r²SCAN run on C15 GdAl2 finished: bulk modulus = 82 GPa; vs experiment: bulk modulus = 75.3 GPa
r2SCAN+rVV10 run on CdZnSe2 (P3m1) finished: bulk modulus = 59 GPa
r²SCAN run on InGaAl2O6 (C2/c, No. 15) finished: bulk modulus = 125 GPa
r2SCAN+rVV10 run on C7H13ClN2O (P-1, No. 2) finished: bulk modulus = 14 GPa
r²SCAN run on Ni3ZnB2 (C2/m, No. 12) finished: bulk modulus = 216 GPa
r²SCAN run on Mg2Pd3Ga2 (C2/m) finished: bulk modulus = 104 GPa
r²SCAN run on CaSn2O5 (Cmcm) finished: bulk modulus = 143 GPa
r2SCAN+rVV10 run on MoO2Br2 (Cc, No. 9) finished: bulk modulus = 29 GPa
r²SCAN run on Ba8MgIn2 (C2/m, No. 12) finished: bulk modulus = 12 GPa
r²SCAN run on CuAsOSe (P21, No. 4) finished: bulk modulus = 24 GPa
r²SCAN run on Ba3Bi4O12 (Im-3m, No. 229) finished: bulk modulus = 122 GPa
r²SCAN run on Zr4Co3Ir (Pmmm, No. 47) finished: bulk modulus = 151 GPa
r²SCAN run on Y5PS5 (C2/m, No. 12) finished: bulk modulus = 79 GPa
r²SCAN run on Hf3TiFe4 (P4/mmm, No. 123) finished: bulk modulus = 167 GPa
r²SCAN run on Ca3Zn2P4 (C2/m, No. 12) finished: bulk modulus = 65 GPa
r²SCAN run on MgHf4Zn5 (P4/mmm, No. 123) finished: bulk modulus = 105 GPa
r²SCAN run on La2Pd4ZnAs3 (P-4m2) finished: bulk modulus = 113 GPa
r²SCAN run on CsBe2(BO3)F2 (R32, No. 155) finished: bulk modulus = 59 GPa
r²SCAN run on Ni2PdPt3 (P4/mmm, No. 123) finished: bulk modulus = 230 GPa
r²SCAN run on Gd3InO6 (R-3, No. 148) finished: bulk modulus = 147 GPa
r²SCAN run on NiCu (Pmmn, No. 59) finished: bulk modulus = 191 GPa
r²SCAN run on Ba2Rh4InSn3 (P-4m2) finished: bulk modulus = 90 GPa
r²SCAN run on Hf4CoP (P4/mcc, No. 124) finished: bulk modulus = 145 GPa
r²SCAN run on CrGe (P213, No. 198) finished: bulk modulus = 75 GPa
r²SCAN run on Ti2NiAl (I4/mmm, No. 139) finished: bulk modulus = 136 GPa
r2SCAN+U run on Ba2Cu2NiF12 (P-1, No. 2) finished: bulk modulus = 61 GPa
r²SCAN run on Sr3CaZn2 (P4/mmm, No. 123) finished: bulk modulus = 21 GPa
r2SCAN+rVV10 run on K3BiSe3 (P213, No. 198) finished: bulk modulus = 17 GPa
r2SCAN+rVV10 run on C6H18Cl2MnN18O4 (P3) finished: bulk modulus = 22 GPa
r²SCAN run on AgCd2GaS4 (Pmn21) finished: bulk modulus = 63 GPa
r²SCAN run on TiCoPt2 (P4/mmm) finished: bulk modulus = 228 GPa
r²SCAN run on Sr2Ag6Sn (P-3m1, No. 164) finished: bulk modulus = 58 GPa